DFT results

We ran DFT-r2SCAN on O₉SnSr₃Ti₂ [P3̄m1, trigonal] (-3.6% uniaxial strain along [11-20]) and found that its unit-cell edge length a is 5.586 Å, its c lattice constant is 6.931 Å, its ρ is 5.642 g/cm^3, its average distance from each atom to its closest neighbor is 2.092 Å, its d_min(O–first shell) is 1.915 Å and its longest O–neighbour distance in the first coordination sphere is 2.042 Å. When AsGeNb [I4mm, tetragonal] is calculated with DFT-r2SCAN, the unit-cell edge length a is 3.404 Å, the c lattice constant is 8.502 Å, the ρ is 8.108 g/cm^3 and the average distance from each atom to its closest neighbor is 2.734 Å. When Hf₂Se₄Te₂Ti [C2/m, monoclinic] is calculated with r2SCAN+D3(BJ), the unit-cell edge length a is 14.69 Å, the lattice parameter b is 3.749 Å, the c lattice constant is 8.993 Å, the ρ is 6.862 g/cm^3, the average distance from each atom to its closest neighbor is 2.657 Å and the lattice angle β of the conventional cell is 107.5 degrees. When SnV₂ [I4/mmm, tetragonal] is calculated with DFT-r2SCAN, the unit-cell edge length a is 3.253 Å, the c lattice constant is 8.882 Å, the ρ is 7.793 g/cm^3, the average distance from each atom to its closest neighbor is 2.640 Å, the d_min(V–first shell) is 2.566 Å and the longest V–neighbour distance in the first coordination sphere is 2.832 Å. We ran r2SCAN+D3(BJ) on GeBiTe2Se [C2] and found that its unit-cell edge length a is 7.210 Å, its lattice parameter b is 12.38 Å, its c lattice constant is 7.240 Å, its ρ is 6.327 g/cm^3, its average distance from each atom to its closest neighbor is 2.584 Å and its lattice angle β of the conventional cell is 90.21 degrees. When NiPtTiZn [I4̄m2, tetragonal] is calculated with DFT-r2SCAN, the unit-cell edge length a is 3.851 Å, the c lattice constant is 7.293 Å, the ρ is 11.27 g/cm^3, the average distance from each atom to its closest neighbor is 2.652 Å, the d_min(Pt–first shell) is 2.652 Å and the longest Pt–neighbour distance in the first coordination sphere is 2.723 Å. When PtPd2 [Cmcm] is calculated with DFT-r2SCAN, the unit-cell edge length a is 3.947 Å, the lattice parameter b is 11.73 Å, the c lattice constant is 3.887 Å, the ρ is 15.05 g/cm^3, the average distance from each atom to its closest neighbor is 2.750 Å and the d_min(Pt–first shell) is 2.741 Å. We ran DFT-r2SCAN on CGe₅ [P2₁, monoclinic] and found that its unit-cell edge length a is 5.595 Å, its lattice parameter b is 6.125 Å, its c lattice constant is 6.089 Å, its ρ is 5.974 g/cm^3, its average distance from each atom to its closest neighbor is 2.185 Å and its lattice angle β of the conventional cell is 91.71 degrees. When CaGeZn [P6₃/mmc, hexagonal] is calculated with DFT-PBEsol, the unit-cell edge length a is 4.247 Å, the c lattice constant is 8.054 Å, the ρ is 4.701 g/cm^3 and the average distance from each atom to its closest neighbor is 2.692 Å. We ran DFT-r2SCAN on CuMoNiTi₃ [I4/mmm, tetragonal] (+1% biaxial strain in the (110) plane) and found that its unit-cell edge length a is 4.424 Å, its c lattice constant is 17.91 Å, its ρ is 6.859 g/cm^3, its average distance from each atom to its closest neighbor is 2.639 Å, its d_min(Cu–first shell) is 2.643 Å and its longest Cu–neighbour distance in the first coordination sphere is 3.164 Å. When chalcopyrite GaInP₂ is calculated with DFT-HSE06, the unit-cell edge length a is 5.693 Å, the c lattice constant is 11.30 Å, the ρ is 4.472 g/cm^3, the average distance from each atom to its closest neighbor is 2.419 Å and the P–neighbour distance averaged over the 4 closest atoms is 2.462 Å. When SnPbGe3Si3 [Pm] (-1.6% biaxial strain in the (001) plane) is calculated with DFT-PBEsol, the unit-cell edge length a is 7.054 Å, the lattice parameter b is 4.069 Å, the c lattice constant is 7.209 Å, the ρ is 5.348 g/cm^3, the average distance from each atom to its closest neighbor is 2.465 Å and the d_min(Ge–first shell) is 2.406 Å. When C₄CdHgN₄S₄ [I4̄, tetragonal] is calculated with DFT-r2SCAN, the unit-cell edge length a is 11.62 Å, the ρ is 3.160 g/cm^3 and the average distance from each atom to its closest neighbor is 1.476 Å. In the lab, it shows a = 11.487 Å (X-ray diffraction) and a density of 3.3 g/cm³ (single crystal, measured density). When O₄PbSr₃ [Amm2, orthorhombic] is calculated with DFT-r2SCAN, the unit-cell edge length a is 5.140 Å, the lattice parameter b is 7.407 Å, the c lattice constant is 7.315 Å, the ρ is 6.369 g/cm^3, the average distance from each atom to its closest neighbor is 2.459 Å and the d_min(Pb–first shell) is 2.274 Å. When CuInSn [P4/nmm, tetragonal] is calculated with DFT-r2SCAN, the unit-cell edge length a is 4.485 Å, the c lattice constant is 6.388 Å, the ρ is 7.678 g/cm^3 and the average distance from each atom to its closest neighbor is 2.750 Å. We ran DFT-r2SCAN on Hf₂OTi₂ [P4/mmm, tetragonal] (-1% uniaxial strain along [110]) and found that its unit-cell edge length a is 4.237 Å, its c lattice constant is 4.457 Å, its ρ is 9.731 g/cm^3, its average distance from each atom to its closest neighbor is 2.313 Å, its d_min(Ti–first shell) is 2.118 Å and its longest Ti–neighbour distance in the first coordination sphere is 2.118 Å. We ran DFT-r2SCAN on Br₂ClRb₃ [Immm, orthorhombic] and found that its unit-cell edge length a is 4.818 Å, its lattice parameter b is 6.834 Å, its c lattice constant is 14.48 Å, its ρ is 3.147 g/cm^3, its average distance from each atom to its closest neighbor is 3.376 Å and its Br–neighbour distance averaged over the 6 closest atoms is 3.439 Å. We ran DFT-HSE06 on AlAs₃Ga₃P [P3m1, trigonal] (-1% biaxial strain in the (0001) plane) and found that its unit-cell edge length a is 3.929 Å, its c lattice constant is 13.12 Å, its ρ is 4.655 g/cm^3, its average distance from each atom to its closest neighbor is 2.410 Å, its d_min(Al–first shell) is 2.425 Å and its longest Al–neighbour distance in the first coordination sphere is 2.464 Å. When Sn4PbGeSi2 [Cm] (+3% biaxial strain in the (001) plane) is calculated with DFT-r2SCAN, the unit-cell edge length a is 14.99 Å, the lattice parameter b is 4.488 Å, the c lattice constant is 7.517 Å, the ρ is 5.427 g/cm^3, the average distance from each atom to its closest neighbor is 2.629 Å and the d_min(Si–first shell) is 2.459 Å. When Ag₂AuRbS₂ [C2/m, monoclinic] (+1.6% biaxial strain in the (010) plane) is calculated with DFT-r2SCAN, the unit-cell edge length a is 10.54 Å, the lattice parameter b is 5.732 Å, the c lattice constant is 5.770 Å, the ρ is 5.358 g/cm^3, the average distance from each atom to its closest neighbor is 2.563 Å and the d_min(Rb–first shell) is 3.569 Å. We ran DFT-r2SCAN on CGe₉ [R3m, rhombohedral] (+0.8% uniaxial strain along [0001]) and found that its unit-cell edge length a is 3.879 Å, its c lattice constant is 47.94 Å, its ρ is 5.309 g/cm^3, its average distance from each atom to its closest neighbor is 2.317 Å, its d_min(Ge–first shell) is 1.993 Å and its longest Ge–neighbour distance in the first coordination sphere is 2.471 Å. We ran DFT-r2SCAN on Ga₃TiV₂ [Cmmm, orthorhombic] and found that its unit-cell edge length a is 3.792 Å, its lattice parameter b is 11.30 Å, its c lattice constant is 3.993 Å, its ρ is 6.966 g/cm^3, its average distance from each atom to its closest neighbor is 2.643 Å and its d_min(Ga–first shell) is 2.651 Å. When GeS₄Sb₂ [R3̄m, rhombohedral] (-1% biaxial strain in the (0001) plane) is calculated with r2SCAN+rVV10, the unit-cell edge length a is 3.826 Å, the c lattice constant is 37.62 Å, the ρ is 4.641 g/cm^3, the average distance from each atom to its closest neighbor is 2.663 Å, the d_min(Ge–first shell) is 2.690 Å and the longest Ge–neighbour distance in the first coordination sphere is 2.690 Å. When Pb₃S₅SeSn₃ [Cm, monoclinic] (+0.75% biaxial strain in the (100) plane) is calculated with DFT-HSE06, the unit-cell edge length a is 7.025 Å, the lattice parameter b is 12.33 Å, the c lattice constant is 8.044 Å, the ρ is 6.068 g/cm^3, the average distance from each atom to its closest neighbor is 2.753 Å and the d_min(Pb–first shell) is 2.773 Å. When Cu2SnBr6 [R-3] (at 4 GPa) is calculated with HSE06+D3, the unit-cell edge length a is 6.506 Å, the c lattice constant is 17.60 Å, the ρ is 5.598 g/cm^3 and the average distance from each atom to its closest neighbor is 2.389 Å. We ran DFT-r2SCAN on Hg₄Se₂Te₅Zn₃ [R3m, rhombohedral] (+1.6% biaxial strain in the (11-20) plane) and found that its unit-cell edge length a is 4.459 Å, its c lattice constant is 77.49 Å, its ρ is 6.804 g/cm^3, its average distance from each atom to its closest neighbor is 2.672 Å, its d_min(Te–first shell) is 2.660 Å and its longest Te–neighbour distance in the first coordination sphere is 2.855 Å. When CSiTi₂ MAX phase (+1% biaxial strain in the (0001) plane) is calculated with DFT-r2SCAN, the unit-cell edge length a is 3.078 Å, the c lattice constant is 12.71 Å, the ρ is 4.325 g/cm^3, the average distance from each atom to its closest neighbor is 2.265 Å, the d_min(Si–first shell) is 2.684 Å and the longest Si–neighbour distance in the first coordination sphere is 2.684 Å. Measurements on unstrained CSiTi2 (P63/mmc) find a = 3.047, c = 12.804 Å (powder XRD). We ran DFT-r2SCAN on InNb₆Ta [Pm3̄, cubic] and found that its unit-cell edge length a is 5.290 Å, its ρ is 9.570 g/cm^3 and its average distance from each atom to its closest neighbor is 2.668 Å. We ran DFT-r2SCAN on NbRhSb [F4̄3m, cubic] and found that its unit-cell edge length a is 6.191 Å, its ρ is 8.891 g/cm^3, its average distance from each atom to its closest neighbor is 2.681 Å and its Sb–neighbour distance averaged over the 4 closest atoms is 2.681 Å. When GeSn [P6̄m2, hexagonal] is calculated with DFT-r2SCAN, the unit-cell edge length a is 4.315 Å, the c lattice constant is 7.137 Å, the ρ is 5.522 g/cm^3, the average distance from each atom to its closest neighbor is 2.565 Å, the d_min(Sn–first shell) is 2.650 Å and the longest Sn–neighbour distance in the first coordination sphere is 2.848 Å. We ran DFT-r2SCAN on Al₃Cu₂ [I4/mmm, tetragonal] (at 4 GPa) and found that its unit-cell edge length a is 2.717 Å, its c lattice constant is 18.26 Å, its ρ is 5.125 g/cm^3, its average distance from each atom to its closest neighbor is 2.563 Å and its average distance from the Al site to its first coordination shell is 2.763 Å. We ran DFT-r2SCAN on vanadium dioxide(R) (+1% uniaxial strain along [110]) and found that its unit-cell edge length a is 4.564 Å, its c lattice constant is 2.821 Å, its ρ is 4.687 g/cm^3, its average distance from each atom to its closest neighbor is 1.910 Å, its d_min(O–first shell) is 1.906 Å and its longest O–neighbour distance in the first coordination sphere is 1.950 Å. Experimentally, unstrained VO2 (C4 (rutile type), P42/mnm) has a density of 4.65 g/cm³. Experimentally, unstrained VO2 (tetragonal, P42/mnm) has a = 4.549 Å.